Compound & Space group & Theory & Volume per atom [Å³/atom] & lab value \\
\hline
AgTh4Se3 & I4/mmm & r2SCAN+rVV10 & 26.8 & - \\
rock-salt scandium arsenide & Fm-3m & r2SCAN & 20.5 & volume 20.39 Å³/atom (diffraction) \\